DFT results

According to DFT (PBEsol), Sr substituting for Y (site 2 of 3) in monoclinic Y2O3 (C2/m) (1 in 12) has a total magnetic moment per cell of 0.985 Bohr magnetons and a maximum local spin moment of 0.181 Bohr magnetons. According to HSE06 hybrid DFT, orthorhombic Sr2SnO4 (Pbam, no. 55) has a theoretical largest eigenvalue gap in the neighborhood of the Fermi level of 4.137 eV and a theoretical highest occupied to lowest unoccupied eigenvalue gap of 4.137 eV. When Sr2SnO4 (Cmce) is measured, the optical gap is 4.6 eV (roughly, at an unstated temperature, by optical absorption). At the r2SCAN meta-GGA level, orthorhombic VCrGe2O8 (Imm2, no. 44) shows a mass density of 5.490 g/cm^3, an average nearest-neighbor distance of 1.880 Å, a unit cell dimension a of 6.231 Å, a cell length b of 6.282 Å, a unit-cell parameter c of 5.814 Å and a mean separation ⟨d⟩ between chromium and its 6 closest neighbors of 1.927 Å. At the HSE06 hybrid DFT level, the (110) surface plane of tetragonal Pt4Cu (I4/m, no. 87) (12.9 Å film) shows a DOS within ~0.2 eV of EF of 0.688 states/eV per atom. At the mBEEF level, the (101) surface plane of tetragonal Mg4HfAg5 (P4/mmm, no. 123) (12.5 Å film) shows a work function φ of 3.93 eV. According to r2SCAN meta-GGA, Zr2AgZn6 (P6/mmm) has a DOS within ~0.4 eV of EF of 0.505 states/eV per atom. According to DFT (PBEsol), orthorhombic ordered TlTe0.5S1.5 (Pnma, no. 62) has a unit cell dimension a of 7.800 Å, a cell length b of 13.41 Å and a unit-cell parameter c of 5.959 Å. When TlTe0.5S1.5 (Pnma) is measured, a = 8.155, b = 13.526, c = 5.965 Å (293 K, diffraction, on the paper's own axes). According to r2SCAN meta-GGA, Cd2ZnS2Te (Cm) has a theoretical lowest direct bandgap of 0.994 eV. At the r2SCAN meta-GGA level, the neutral O vacancy (V_O) (site 1 of 4) in triclinic AlSeO4F (P-1, no. 2) (28-atom cell) shows a maximum atomic displacement in the host lattice of 0.328 Å. According to DFT (PBEsol), orthorhombic ordered K1.75Na0.25O (Imm2, no. 44) has a me* of 0.36 m₀. At the rVV10 level, a nanosheet of orthorhombic CuGeO3 (1 layer) (remark: not the ground state) shows an energy of cleavage of 0.76 J m-2. According to DFT (PBEsol), trigonal In2Ga4PAs5 (P3m1, no. 156) has an elastic stiffness constant C33 of 138.1 GPa, an elastic stiffness constant C44 of 29.20 GPa, a Poisson's ratio (Voigt–Reuss–Hill average) of 0.267 and a Vickers hardness HV from an empirical formula of 5.336 GPa. At the HISS level, the (100) surface plane of orthorhombic CoTeO3 (Pnma, no. 62) (12.0 Å film) (remark: not the ground state) shows an ionization energy of 7.51 eV. At the HSE06 hybrid DFT level, the neutral Hf vacancy (V_Hf) (site 4 of 4) in triclinic ordered Hf0.875Zr0.125N (P-1, no. 2) (32-atom cell, from the pure elements) (remark: doubtful: it includes the strain energy of another functional's geometry) shows a defect formation enthalpy ΔHf of 1.52 eV. According to vdW-DF-cx, S substituting for Br in Sr2TeBr2 (P-3m1) (1 in 12) (remark: doubtful) has a total magnetic moment per cell of 0.349 Bohr magnetons and a maximum local spin moment of 0.118 Bohr magnetons. According to SCAN, the (001) surface of RbO4I (I41/a) (12.9 Å film) has an ionization energy of 8.07 eV. According to HSE12, the (110) surface of SrHN (I4mm) (10.6 Å film) has an electron affinity χ of 0.92 eV. At the HISS level, the (001) surface of Pd8AuIn2 (Immm) (6.0 Å film) shows a work function φ of 4.62 eV. At the DFT-LDA level, the (010) surface of Ca6AgGa5 (Cmmm) (15.3 Å film) (remark: doubtful: it includes the strain energy of another functional's geometry) shows a specific surface energy of 0.86 J m-2. At the r2SCAN meta-GGA level, rhombohedral In5Bi (R32, no. 155) shows a DOS within ~0.2 eV of EF of 0.434 states/eV per atom. At the DFT (PBEsol) level, In replacing Pb (In_Pb) in a sheet of CaPb2O2Cl2 (1 in 10) (remark: doubtful) shows an electron affinity χ of 4.27 eV. At the PET-MAD-S 1.6 (machine-learned potential) level, monoclinic Ca3Ag2F8 (P2/m, no. 10) shows a cell volume per atom of 18.1 Å3/atom. At the HSE06 hybrid DFT level, the (001) surface plane of triclinic Ni2SeTe2 (P-1, no. 2) (14.9 Å film) (remark: doubtful: it includes the strain energy of another functional's geometry) shows a specific surface energy of 0.12 J m-2. At the HSE06 hybrid DFT level, Pt replacing Ir (Pt_Ir) (site 2 of 2) in trigonal SrIr2P2 (P32, no. 145) (1 in 18) shows a theoretical largest eigenvalue gap in the neighborhood of the Fermi level of 0.396 eV and a theoretical highest occupied to lowest unoccupied eigenvalue gap of 0.000 eV. At the DFT-LDA level, the neutral Br vacancy (V_Br) in a sheet of ZrSHBr (48-atom cell, from the pure elements) (remark: doubtful: it includes the strain energy of another functional's geometry) shows a defect formation enthalpy ΔHf of 3.73 eV. According to HSE06 hybrid DFT, Cu substituting for Pt in Pt2Sn3 (P63/mmc) (8.33% Cu) has a DOS within ~0.4 eV of EF of 0.246 states/eV per atom. At the N12-SX level, the (100) surface of TbOCl (P4/nmm) (5.8 Å film) shows an ionization energy of 6.29 eV. According to WC, the (110) surface plane of monoclinic K2VBr6 (C2/m, no. 12) (11.7 Å film) has a DOS within ~0.2 eV of EF of 0.759 states/eV per atom, a spin polarization near the Fermi level of 100 % and a maximum local spin moment of 1.037 Bohr magnetons. According to CHGNet 0.3.0 (machine-learned potential), monoclinic Ti2Nb3N5 (C2/m, no. 12) has a cell volume per atom of 10.5 Å3/atom. According to r2SCAN meta-GGA, Sn substituting for W in BaWO4 (C2/c) (1 in 4) has a unit cell dimension a of 8.182 Å, a cell length b of 12.37 Å, a unit-cell parameter c of 5.905 Å, a mean dopant–neighbour distance over the 4 closest atoms of 2.009 Å and a ΔV/V (per-atom volumes) of -1.012 %. At the r2SCAN+D3(BJ)-ATM level, the (001) surface plane of roterbärite (CuPdBiSe3) (20.0 Å film) shows a specific surface energy of 0.39 J m-2. At the SG4 level, a sheet of Ge2STe (Pmc21) (2 layers) shows a theoretical VBM–CBM gap of 0.84 eV.